GeSb2S4 in R3m, #160 (P = 3 GPa) was studied in vdW-DF-C09, where its atomic volume equals 22 A^3/atom.
Within PBEsol, hafnium(III) nitride (HfN) in P63mc, #186 is found to have an atomic volume of 14 A^3/atom. Experimentally, HfN (Fm-3m) has a volume of 11.53 Å³/atom (diffraction).
Within PBEsol, Nb5TaN6 in C2/m, #12 (biaxial ε∥ = -1%, (001) plane) is found to have an atomic volume of 10 A^3/atom.
Within PBEsol+D3(BJ), GaAl3N4 in P-4m2 is found to have an atomic volume of 11 A^3/atom.
Within PET-OMat-S+D3(BJ) (machine-learned potential), AgScRb2Br6 in P4/mmm, #123 (P4/mmm configuration, 67% heteroatomic pairs) is found to have an atomic volume of 33 A^3/atom.
CdZn6Se3Te4 in R3m (+1% biaxial strain in the (0001) plane) was studied in PBEsol, where its atomic volume equals 27 A^3/atom.
moissanite-6H (carborundum) was studied in PBEsol, where its atomic volume equals 10 A^3/atom. Experimentally, it has a volume of 10.36 Å³/atom (6-layer polytype, diffraction).
Within r²SCAN, Cd3SSeTe in Imm2, #44 is found to have an atomic volume of 30 A^3/atom.
ordered Ge0.25Si0.75O2 in P3, #143 was studied in rigid-ion Morse (force field), where its atomic volume equals 18 A^3/atom.
Within PBE+D3(BJ), NbPBr in P-6m2 is found to have an atomic volume of 19 A^3/atom.
Within PBE, Al3Ga2InP6 in P31m, #157 is found to have an atomic volume of 22 A^3/atom.
Within CHGNet 0.3.0 (machine-learned potential), zinc-blende gallium mononitride in F-43m, #216 is found to have an atomic volume of 12 A^3/atom. In the lab, GaN (P63mc) shows a volume of 11.52 Å³/atom (diffraction).
NaRbO in P4/nmm, #129 (P = 6 GPa) was studied in PBEsol, where its atomic volume equals 18 A^3/atom.
Within MACE-MPA-0+D3(BJ) (machine-learned potential), SiO2 in C2 is found to have an atomic volume of 17 A^3/atom. In the lab, SiO2 (P3221) shows a volume of 12.58 Å³/atom (298 K, diffraction).
AlGa2As3 in Imm2, #44 was studied in PBE, where its atomic volume equals 24 A^3/atom.
413 MAX phase AlTi4N3 (biaxial ε∥ = +1%, (0001) plane) was studied in PBEsol, where its atomic volume equals 11 A^3/atom. When unstrained AlTi4N3 (P63/mmc) is measured, the volume is 11.33 Å³/atom (diffraction).
Within PBEsol, chalcopyrite CGSe (P = 2 GPa) is found to have an atomic volume of 21 A^3/atom. Experimentally, CuGaSe2 (I-42d) at ambient pressure has a volume of 21.76 Å³/atom (293 K, diffraction).
HfTiV2Se8 in Cmm2 was studied in PBE, where its atomic volume equals 23 A^3/atom.
Al2BiLuO6 in R3, #146 (biaxial ε∥ = +1.2%, (0001) plane) was studied in SevenNet-0 (machine-learned potential), where its atomic volume equals 11 A^3/atom.
TiIr2PtSi4 in Pm (-2% uniaxial strain along [010]) was studied in r²SCAN, where its atomic volume equals 15 A^3/atom.
Al3Cu3Ni2 in C2/m, #12 was studied in PBEsol, where its atomic volume equals 12 A^3/atom.
CrTa2C2 in R-3m, #166 (ferromagnetic (0001) planes stacked antiferromagnetically) was studied in PBEsol, where its atomic volume equals 12 A^3/atom.
CoPdGe in P63/mmc, #194 was studied in PBEsol (remark: not the ground state), where its atomic volume equals 13 A^3/atom.
Within PET-OMAD-S (machine-learned potential), HgCdSeTe in R3m, #160 (-0.5% [0001] uniaxial strain) is found to have an atomic volume of 31 A^3/atom.